DFT results

Q: What does GGA-PBEsol give for the (10-11) face of Al2ScSi2 (P-3m1) (film thickness 9.3 Å)?
A: The γ_surf is 1.0 J m⁻².

Task: estimate the GGA-PBEsol result for a Ge-for-Si substitution (site 2 of 3) in CoSi4 (P3121) (sublattice concentration 1/24).
Answer: substitution energy 0.3 eV

Q: What does PBEsol+D3(BJ) give for Zn3Sr3Si2Ge (R32)?
A: The volume per atom is 23 Å3/atom.

Q: What does WC give for Au5Zn4Al (P4/mmm)?
A: The DOS within ~0.2 eV of EF is 0.239 states/eV per atom.

Q: What does HSE give for Sr2Sb2O4BrCl (Pm)?
A: The formation energy from the elements is -2.1 eV/atom.

Task: estimate the SOGGA11 result for Ir substituting for Ni in Pd6NiCu (P4/mmm) (1 in 4) (remark: doubtful: it includes the strain energy of another functional's geometry).
Answer: substitution energy 0.5 eV

Q: What does GGA-PBEsol give for a neutral Al-on-Au antisite (site 1 of 3) in AlAu3Ba4 (Pmm2) (32-atom cell, μi = μi(pure element))?
A: The formation energy E_f is 1.1 eV.

Task: estimate the SOGGA result for a Cl-for-S substitution (site 7 of 10) in Ta3S5 (P1) (sublattice concentration 1/20).
Answer: substitution energy 0.5 eV

Task: estimate the r²SCAN result for the (100) surface of Ti2C (Pnma) (9.9 Å film).
Answer: γ_surf 2.8 J m⁻²

Q: What does r²SCAN give for the (010) surface of CsVCl6 (C2/m) (17.2 Å film)?
A: The γ_surf is 0.1 J m⁻².

Q: What does HSE give for the (110) face of InSc2YN4 (Imma) (film thickness 11.5 Å)?
A: The calculated energy band gap is 2.3 eV.

Task: estimate the MVS result for CeAl (Cmcm).
Answer: DOS within ~0.2 eV of EF 1.663 states/eV per atom, electron spin polarization in an energy window around EF 64.22 % and largest local magnetic moment (spin contribution) 0.879 μB
Experimentally, it has an ordered moment of 1.72 μB (polycrystal, for Ce, neutron scattering).

Q: What does GGA-PBEsol give for the (001) face of Al6Fe5 (Immm) (film thickness 11.8 Å)?
A: The net magnetization is 0.5 μB per atom.

Task: estimate the r²SCAN result for GaFe8 (I4/mmm).
Answer: lattice parameter a 8.533 angstrom, lattice parameter c 2.955 angstrom, mass per unit volume 7.971 g/cc, avg. NN distance rNN 2.474 angstrom and smallest interatomic separation 2.442 angstrom

Q: What does r²SCAN give for the (10-10) face of InPdTi (P-62m) (film thickness 17.6 Å)?
A: The net magnetization is 0.3 μB per atom.

Q: What does HISS give for a Ru-for-Zr substitution (6-fold site) in hexagonal ZrO (sublattice concentration 1/18)?
A: The DOS within ~0.4 eV of EF is 0.167 states/eV per atom.

Task: estimate the HSE result for Hf4Ni4Si5Ge3 (Cm).
Answer: volume per atom 15 Å3/atom

Q: What does PBEsol+DMFT give for Ti5NbZn6 (Immm)?
A: The largest long-lived d-shell local moment in the paramagnetic state is 0.506 μB, the max. d-shell μ_inst is 1.774 μB and the quasiparticle mass renormalisation is 1.422.

Q: What does HSE give for a neutral In vacancy (next to 2 As and 2 P) in In3GaPAs3 (P1) (32-atom cell, from the pure elements) (remark: doubtful: it includes the strain energy of another functional's geometry)?
A: The formation energy E_f is 4.8 eV.

Q: What does r²SCAN give for a neutral Au-site vacancy in Al4AuPdBa2 (Amm2) (32-atom cell, μi = μi(pure element))?
A: The formation energy E_f is 2.6 eV.

Task: estimate the rev-vdW-DF2 result for the (101) face of CuAu (I41/amd) (film thickness 10.3 Å).
Answer: DOS within ~0.2 eV of EF 0.311 states/eV per atom

Q: What does BEEF-vdW give for a Cr-for-Cu substitution in CuO (P42/mmc) (sublattice concentration 1/16)?
A: The DOS within ~0.4 eV of EF is 0.541 states/eV per atom, the electron spin polarization in an energy window around EF is 2.55 %, the net μ_spin per cell is 2.918 μB and the largest local magnetic moment (spin contribution) is 3.096 μB.

Task: estimate the MEAM (force field) result for TiPd7 (I4/mmm).
Answer: isotropic shear modulus μ (Hill approximation) 49.57 GPa, Hill-averaged Young's modulus 136.7 GPa, c11 224.6 GPa, c12 175.2 GPa, c13 167.0 GPa and c33 229.1 GPa

Q: What does SCAN+rVV10 give for a (001) thin film of Nb2Ta (with a thickness of about 10 Å)?
A: The DOS within ~0.2 eV of EF is 0.931 states/eV per atom.